SG4 run on monoclinic SrLa2Ag2Al7 (space group C2/m), Cd at the Ag position (CdAg), substitution level 1/6 finished: electronic DOS in a window of about ±0.4 eV centered on the Fermi energy = 0.426 states/eV per atom
OFR2 run on (100) tetragonal LaRhNiSnAs surface (space group P4/nmm), 4.3 Å slab (remark: doubtful: it includes the strain energy of another functional's geometry) finished: γ_surf = 1.1 J/m2
rev-vdW-DF2 run on cubic Ta7Nb9 (space group Pm-3m) finished: electronic DOS in a window of about ±0.4 eV centered on the Fermi energy = 1.409 states/eV per atom
r2SCAN run on Zr4CuSe4S4 (space group F-43m), (001) surface, 5.2 Å film finished: mean nearest-neighbour distance = 2.458 Å, film thickness t from the outermost nuclear positions = 3.049 Å, shortest interatomic contact = 2.354 Å
rVV10 run on MgTe (space group R-3m), sheet, 1 layer finished: heat of formation = -0.7 eV/atom
MACE-MPA-0 (machine-learned potential) run on monoclinic Gd2O3, Sc at the Gd position (ScGd) (site 1 of 3), substitution level 1/12 finished: substitutional energy = 0.3 eV
HSEsol run on (100) tetragonal Pd7CuAs2 surface (space group I4/mmm), 5.9 Å slab finished: electronic DOS in a window of about ±0.2 eV centered on the Fermi energy = 0.271 states/eV per atom
LDA run on rhombohedral Nb2W3Mo2 (space group R-3m), neutral W vacancy defect (VW) (next to 1 Mo, 3 Nb and 4 W), 28-site supercell finished: electronic DOS in a window of about ±0.4 eV centered on the Fermi energy = 0.616 states/eV per atom
r2SCAN run on orthorhombic La2CN3Cl (space group Cmmm), Se at the Cl position (SeCl), substitution level 1/4 (remark: doubtful) finished: net magnetic moment of the simulation cell (spin only) = 1 Bohr magnetons, largest atomic spin magnetic moment = 0.265 Bohr magnetons
PBEsol run on hexagonal WAl5 (space group P6_322), Pb at the Al position (PbAl) (site 1 of 3), substitution level 1/40 finished: electronic DOS in a window of about ±0.4 eV centered on the Fermi energy = 0.205 states/eV per atom
PBEsol run on triclinic Au5Ag2In6Sb2 (space group P1), Pb at the In position (PbIn) (site 4 of 6), substitution level 1/12 finished: substitutional energy = 0.4 eV
r2SCAN+SOC run on (10-10) hexagonal MgZr6Bi2 surface (space group P-62m), 20.2 Å slab finished: computed E_gap = 0.0 eV
r2SCAN run on (10-10) hexagonal W2Fe3P surface (space group P6_3/mmc), 8.2 Å slab finished: electronic DOS in a window of about ±0.2 eV centered on the Fermi energy = 0.616 states/eV per atom, degree of spin polarisation around E_F = -27.09 %, largest atomic spin magnetic moment = 2.925 Bohr magnetons
optB88-vdW run on monoclinic VMoSb4 (space group Cm), Re at the Mo position (Re_Mo), substitution level 1/6 (remark: doubtful: it includes the strain energy of another functional's geometry) finished: substitutional energy = 1.1 eV
PBEsol run on NaLaTl2I6 (space group R3) finished: isotropic shear modulus μ (Hill approximation) = 3.32 GPa, Young's modulus E in the Hill approximation = 9.23 GPa, second-order elastic constant C11 = 20.00 GPa, second-order elastic constant C12 = 14.75 GPa
r2SCAN run on monoclinic Ca6O5F (space group C2/m), Se at the O position (SeO) (site 3 of 3), substitution level 1/15 finished: cell length a = 5.983 Å, unit-cell parameter b = 10.34 Å, unit-cell parameter c = 6.001 Å, average nearest-neighbor distance at the 6-coordinate dopant site = 2.637 Å, change in cell volume per atom = 5.262 %
PBEsol run on monoclinic LiAuS2 (space group C2/m) finished: computed maximum bandgap in the neighbourhood of the Fermi energy = 0.610 eV, computed energy separation between the highest filled and lowest empty states = 0.000 eV
SCAN run on (100) orthorhombic SnGeTe2 surface (space group Fdd2), 19.4 Å slab finished: computed min. direct gap = 0.262 eV
MGGAC run on NiAs-type AlP (space group P63/mmc), (10-10) surface, 9.3 Å film finished: electronic DOS in a window of about ±0.2 eV centered on the Fermi energy = 0.128 states/eV per atom
r2SCAN+D4 run on (100) orthorhombic AgInS2 surface, 10.5 Å slab finished: EA = 4.7 eV
LDA run on spinel ZnGa2O4 (space group Fd-3m), Ti at the Zn position (TiZn), 25% Ti-doped (remark: doubtful: the moment doesn't fit the electron count, so bands are partly filled on this k-mesh) finished: net magnetic moment of the simulation cell (spin only) = 1.533 Bohr magnetons, largest atomic spin magnetic moment = 0.959 Bohr magnetons
HSE06 run on (001) monoclinic Zr2Ni7 surface (space group C2/m), 17.9 Å slab finished: electronic DOS in a window of about ±0.2 eV centered on the Fermi energy = 0.532 states/eV per atom
r2SCAN run on L12 AuCu3 finished: electronic DOS in a window of about ±0.4 eV centered on the Fermi energy = 0.282 states/eV per atom
BEEF-vdW run on RhPd4Ni4, (100) film, about 8 Å thick (on the ordered crystal's own axes) finished: degree of spin polarisation around E_F = -62.49 %, largest atomic spin magnetic moment = 0.992 Bohr magnetons
HSE06 run on monoclinic Al3BAs2P2 (space group Cm) finished: computed E_gap = 1.7 eV
PBEsol run on hexagonal LaMn2Rh3 (space group P6/mmm) finished: electronic DOS in a window of about ±0.4 eV centered on the Fermi energy = 0.766 states/eV per atom, degree of spin polarisation around E_F = 13.90 %, largest atomic spin magnetic moment = 3.149 Bohr magnetons
r2SCAN+rVV10+SOC run on Sr2Pd4CuSi3 (space group P-4m2), Sb substituting for Si (4-fold site), 1 in 12 finished: electronic DOS in a window of about ±0.4 eV centered on the Fermi energy = 0.474 states/eV per atom
MS-PBEl run on tetragonal V3Te2 (space group I4/mmm), ultrathin sheet, layer count 3 finished: computed E_gap = 0.0 eV
PBEsol run on wurtzite ZnTe (space group P6_3mc), Fe at the Zn position (FeZn), substitution level 1/18 finished: computed maximum bandgap in the neighbourhood of the Fermi energy = 0.441 eV, computed energy separation between the highest filled and lowest empty states = 0.000 eV [lab value: ZnTe (P63mc): band gap 2.3 eV (nanostructure, micro-photoluminescence of single nanowires at room temperature)]
r2SCAN run on monoclinic V2PtNi8 (space group C2/m) (remark: doubtful: it includes the strain energy of another functional's geometry) finished: heat of formation = -0.2 eV/atom
r2SCAN+D4 run on MgCdTe2 (space group Pmc21), Se substituting for Te (site 1 of 2), 12.5% Se finished: computed maximum bandgap in the neighbourhood of the Fermi energy = 1.875 eV, computed energy separation between the highest filled and lowest empty states = 1.875 eV
PBEsol run on La4ZnCd2HgSi4 (space group C2) finished: electronic DOS in a window of about ±0.4 eV centered on the Fermi energy = 0.623 states/eV per atom, mixing enthalpy with respect to Imm2 La2ZnCdSi2 and Imm2 La2CdHgSi2 = -1.021 meV atom⁻¹